Computed values

[CHGNet 0.3.0 (machine-learned potential)] rhombohedral BaNi2Sb2O8 (space group R3, rhombohedral): bulk elastic modulus = 27 GPa
[PET-OMAD-S (machine-learned potential)] B1 lithium chloride: bulk elastic modulus = 34 GPa [experiment: bulk modulus 31.5 GPa (single crystal, 298 K, single-crystal elastic constants)]
[PET-OMat-S (machine-learned potential)] HFeSe2 (space group Pnnm): bulk elastic modulus = 109 GPa
[MACE-MPA-0 (machine-learned potential)] tetragonal ordered Sn0.5Ge0.5S (space group P4/mmm, tetragonal): bulk elastic modulus = 67 GPa
[GGA-PBEsol] cubic Sc3TiN4 (space group Pm-3m, cubic): bulk elastic modulus = 234 GPa
[PET-OMat-S (machine-learned potential)] ScTaMo4 (space group F-43m): bulk elastic modulus = 197 GPa
[WC] wurtzite CdSe (space group P63mc): bulk elastic modulus = 53 GPa [experiment: bulk modulus 53 GPa (wurtzite)]
[PET-OMat-S (machine-learned potential)] orthorhombic MgAg2SiS4 (space group Pmn2_1, orthorhombic): bulk elastic modulus = 55 GPa
[PET-OMat-S (machine-learned potential)] NiCoB2 (space group P21/m): bulk elastic modulus = 277 GPa
[optB86b-vdW] L12 Ni3Fe (space group Pm-3m): bulk elastic modulus = 211 GPa
[EAM (force field)] orthorhombic gold (space group Cmcm, orthorhombic) (remark: doubtful): bulk elastic modulus = 169 GPa [experiment: Au (fcc, Fm-3m): bulk modulus 166 GPa]
[GGA-PBE] tetragonal In2AlP2As (space group I-4m2, tetragonal): bulk elastic modulus = 63 GPa
[PBE+D3(BJ)] MgCl2 (space group Pmma): bulk elastic modulus = 21 GPa
[MACE-MPA-0 (machine-learned potential)] α-quartz germanium dioxide (space group P3_221, trigonal): bulk elastic modulus = 41 GPa [experiment: bulk modulus 39.2 GPa (single crystal, high-pressure single-crystal X-ray diffraction)]
[GGA-PBE] cubic iron (space group Fm-3m, cubic) (remark: doubtful): bulk elastic modulus = 286 GPa [experiment: Fe (Im-3m): bulk modulus 168.3 GPa (isothermal)]
[GFN1-xTB (tight binding)] PbGe7 (space group Pmm2): bulk elastic modulus = 64 GPa
[PET-OMat-S (machine-learned potential)] rhombohedral BiInNi2O6 (space group R3, rhombohedral): bulk elastic modulus = 140 GPa
[PET-OMat-S (machine-learned potential)] orthorhombic GeMoCSn (space group Pmm2, orthorhombic): bulk elastic modulus = 90 GPa
[PET-MAD-S 1.6 (machine-learned potential)] fcc yttrium (space group Fm-3m, cubic): bulk elastic modulus = 35 GPa [experiment: Y (P63/mmc): bulk modulus 41 GPa (298 K)]
[DFT-LDA] cubic TaSi3Ge4 (space group P-43m, cubic): bulk elastic modulus = 82 GPa
[PBE+D3(BJ)] O1-nickel dioxide (space group P-3m1, trigonal): bulk elastic modulus = 66 GPa
[GGA-PBE] orthorhombic lanthanum tantalate (space group Cmmm, orthorhombic): bulk elastic modulus = 152 GPa
[PET-OMat-S (machine-learned potential)] orthorhombic InAlPAs (space group Pmm2, orthorhombic): bulk elastic modulus = 63 GPa
[SevenNet-l3i5 (machine-learned potential)] tetragonal MgInCH (space group P4/mmm, tetragonal): bulk elastic modulus = 70 GPa
[PET-OMat-S+D3(BJ) (machine-learned potential)] Ge3Si3N8 (space group R3): bulk elastic modulus = 224 GPa
[MACE-MPA-0 (machine-learned potential)] cubic ScNiAs (space group F-43m, cubic): bulk elastic modulus = 135 GPa
[GGA-PBE] α-titanium: bulk elastic modulus = 113 GPa [experiment: bulk modulus 105.1 GPa (300 K)]
[RPBE] cubic MnAg (space group Pm-3m, cubic), on the lattice of CdAg: bulk elastic modulus = 32 GPa
[GGA-PBEsol] NaIn2 (space group I4/mmm): bulk elastic modulus = 29 GPa
[revTPSS] galena (PbS) (space group Fm-3m): bulk elastic modulus = 59 GPa [experiment: bulk modulus 62 GPa (cubic, 293 K, polycrystal average from single-crystal data)]
[PBE+D3(BJ)-ATM] cubic Ag3NbSe4 (space group P-43m, cubic): bulk elastic modulus = 25 GPa
[GGA-PBE] wurtzite cadmium sulfide: bulk elastic modulus = 54 GPa [experiment: bulk modulus 61.5 GPa]